Simulation summary

1. LiWN2 [P63/mmc]: PBE ΔH_f -0.6 eV atom⁻¹
2. Ba2LuPaO6 [No. 225]: HSE06 calculated minimum direct band gap 5.40 eV
3. beryllium phosphide (Be3P2) [No. 137]: r²SCAN+rVV10 average volume per atom 13 Å3/atom
4. BiAu3Br6 [No. 148]: r²SCAN+D4 calculated density 7.00 g/cm3, decomposition energy (negative if stable) 29 meV per atom
5. C15 TaV2 [Fd-3m]: PBE calculated density 10.36 g/cm3, decomposition energy (negative if stable) 13 meV per atom, E_coh 6.41 eV atom⁻¹, density of states at the Fermi level 1.80 per eV per atom
6. Mn2Pd2SbTe [No. 115]: r2SCAN calculated density 7.76 g/cm3, decomposition energy (negative if stable) 43 meV per atom, E_coh 3.72 eV atom⁻¹, density of states at the Fermi level 0.19 per eV per atom
7. Pb7Hg3S10 [C2/m]: r²SCAN+rVV10 average volume per atom 26 Å3/atom
8. PbHgF6 [No. 148]: r2SCAN net spin moment 0.0 μB/atom
9. CdS2O6 [No. 148]: r²SCANh ΔH_f -1.4 eV atom⁻¹
10. CsFeO2 [No. 46]: r²SCAN linear response, Monte Carlo Néel point calculated by the linear-response method 1055 K
11. CsCuZrSe3 [No. 63]: HSE06 calculated minimum direct band gap 1.08 eV, calculated density 5.34 g/cm3, decomposition energy (negative if stable) -66 meV per atom
12. NaSr3RuO6 [No. 167]: r2SCAN maximum local moment m_max 1.58 μB, saturation magnetization 0.00 T, energy of the lowest non-ferromagnetic order relative to the ferromagnetic state -21 meV per magnetic atom
13. ScBN2 [No. 166]: r2SCAN bulk modulus K 154 GPa
14. MgFe2Mo2O8Cl2 [C2/m]: r²SCAN+U calculated minimum direct band gap 2.31 eV
15. YbNiBeSi2 [I-4m2]: r2SCAN ΔH_f -0.6 eV atom⁻¹
16. GdCrTeO6 [No. 163]: r²SCAN+U calculated minimum direct band gap 3.26 eV
17. NiAlO3 [R3]: r²SCAN+rVV10 net spin moment 0.2 μB/atom
18. Fe2NBr3 [No. 12]: r²SCAN+U+rVV10 ΔH_f -0.3 eV atom⁻¹
19. Cr2O(PO4) [No. 15]: r²SCAN+U calculated density 3.99 g/cm3, decomposition energy (negative if stable) 40 meV per atom
20. titanium monoselenide (TiSe) [No. 62]: PBE average volume per atom 18 Å3/atom [measured: volume 17.56 Å³/atom (diffraction)]
21. BaFeO3 [No. 160]: r2SCAN magnetization μ_0M (r2SCAN) 0.27 T
22. Co2IrPd2 [No. 194]: r2SCAN (remark: the magnetic order is undecided) net spin moment 1.1 μB/atom
23. Pt3Sc2S6 [No. 12]: r²SCAN+D4 net spin moment 0.0 μB/atom
24. Lu4Ge2O [No. 139]: r2SCAN calculated density 9.89 g/cm3, E_coh 5.38 eV atom⁻¹, density of states at the Fermi level 0.397 per eV per atom